First-principles data

When the vanadium iridium nitride V3IrN (space group Pm-3m, No. 221) is calculated with PBEsol, the average volume per atom is 11.6 Å³/atom.
We ran optPBE-vdW on intermetallic Ti3Ru2In3 (space group P-62m, No. 189) and found that its average volume per atom is 18.0 Å³/atom.
We ran PBEsol on In8Rh4Ir2SrBa (space group P2/m, No. 10) and found that its average volume per atom is 21.5 Å³/atom.
We ran PET-MAD-S 1.6 (machine-learned potential) on C40 TiSi2 (space group P6222) (+2% biaxial strain in the (10-10) plane) and found that its average volume per atom is 14.3 Å³/atom. Experimentally, unstrained TiSi2 (Fddd) has a volume of 14.14 Å³/atom (diffraction).
When the tin telluride Sn3Te (space group P4/mmm, No. 123) is calculated with r²SCAN, the average volume per atom is 30.0 Å³/atom.
When C5H6N2O4 (space group P-1, No. 2) is calculated with r2SCAN+D3(BJ)-ATM, the average volume per atom is 9.3 Å³/atom. Experimentally, it has a volume of 9.88 Å³/atom (293 K, diffraction).
We ran N12 on the cobalt tin hydride CoSnH6 (space group R-3, No. 148) and found that its average volume per atom is 7.6 Å³/atom.
When intermetallic VWAl (space group P3m1, No. 156) is calculated with TPSS, the average volume per atom is 14.6 Å³/atom.
We ran r²SCAN on Ge8S5SeTe2 (space group P2/m, No. 10) and found that its average volume per atom is 22.0 Å³/atom.
We ran PET-OMAD-S (machine-learned potential) on intermetallic Ta9Cu (space group Cmmm, No. 65) (at p = 4.5 GPa) and found that its average volume per atom is 16.7 Å³/atom.
We ran rVV10 on C4H5BrN2O (space group P-1, No. 2) (at p = 1 GPa) and found that its average volume per atom is 10.2 Å³/atom. In the lab, C4H5BrN2O (P-1) at ambient pressure shows a volume of 11.53 Å³/atom (293 K, diffraction).
When NaLiSc2S4 (space group P3m1) is calculated with PET-OMAD-S (machine-learned potential), the average volume per atom is 18.7 Å³/atom.
We ran PBEsol on the tantalum phosphide TaP (space group I41md, No. 109) and found that its average volume per atom is 15.5 Å³/atom.
We ran r²SCAN on intermetallic TiW2Mo4Al (space group R3m, No. 160) (-1% [0001] uniaxial strain) and found that its average volume per atom is 15.5 Å³/atom.
When intermetallic Mo4Cu3 (space group Fmmm, No. 69) (+3.6% [001] uniaxial strain) is calculated with r²SCAN, the average volume per atom is 14.1 Å³/atom.
We ran rev-vdW-DF2 on TeAsI (space group P21/m, No. 11) and found that its average volume per atom is 32.8 Å³/atom.
When the barium cadmium telluride Ba2CdTe3 (space group Pnma, No. 62) is calculated with MACE-MPA-0 (machine-learned potential), the average volume per atom is 38.8 Å³/atom. Experiment gives Ba2CdTe3 (Pnma) a volume of 37.20 Å³/atom (293 K, diffraction).
When intermetallic Mn5Au (space group P-62m, No. 189) is calculated with PBEsol, the average volume per atom is 11.3 Å³/atom.
When β-MoB (space group Cmcm) is calculated with HSE06, the average volume per atom is 10.1 Å³/atom. When MoB (I41/amd) is measured, the volume is 10.23 Å³/atom (diffraction).
We ran PBEsol+D3(BJ) on Al5PAs3Sb (space group C222, No. 21) (C2 configuration, 40% heteroatomic pairs) and found that its average volume per atom is 22.9 Å³/atom.
We ran PBEsol on the cobalt nickel silicide Co4NiSi5 (space group P4/m, No. 83) and found that its average volume per atom is 10.5 Å³/atom.
When the tantalum niobium nitride TaNbN2 (space group Imm2, No. 44) (biaxial ε∥ = -3%, (001) plane) is calculated with vdW-DF2, the average volume per atom is 11.1 Å³/atom.
We ran r²SCAN on the lanthanum antimonide LaSb (space group P4/mmm, No. 123) and found that its average volume per atom is 30.5 Å³/atom. As measured, LaSb (Fm-3m) has a volume of 34.35 Å³/atom (diffraction).
When intermetallic Ca2Ag2GaSn3 (space group Cm, No. 8) (at p = 0.5 GPa) is calculated with HSE12s, the average volume per atom is 24.0 Å³/atom.
We ran MACE-MPA-0 (machine-learned potential) on the iron indium nitride Fe7InN2 (space group P4/mmm, No. 123) and found that its average volume per atom is 11.2 Å³/atom.
When Sn2S3Se (space group P-1, No. 2) is calculated with r2SCAN+D3(BJ), the average volume per atom is 23.9 Å³/atom.
We ran r²SCAN on YbNi2As2 (space group I4/mmm) and found that its average volume per atom is 15.9 Å³/atom.
When Sb (space group C2/m, No. 12) is calculated with BEEF-vdW, the average volume per atom is 33.7 Å³/atom. As measured, Sb (R-3m) has a volume of 30.20 Å³/atom (diffraction).
When Ta2Ti2BiSb (space group I4mm) is calculated with PET-MAD-S 1.6 (machine-learned potential), the average volume per atom is 20.8 Å³/atom.
We ran MACE-MPA-0 (machine-learned potential) on intermetallic TaCo (space group Pm-3m, No. 221) (remark: not the ground state) and found that its average volume per atom is 14.3 Å³/atom.
When the silver aluminum sulfide AgAl2S4 (space group P-42m, No. 111) is calculated with HSE06, the average volume per atom is 22.2 Å³/atom.
When Sn2Pb7Si (space group Cm) is calculated with MACE-MPA-0 (machine-learned potential), the average volume per atom is 38.3 Å³/atom.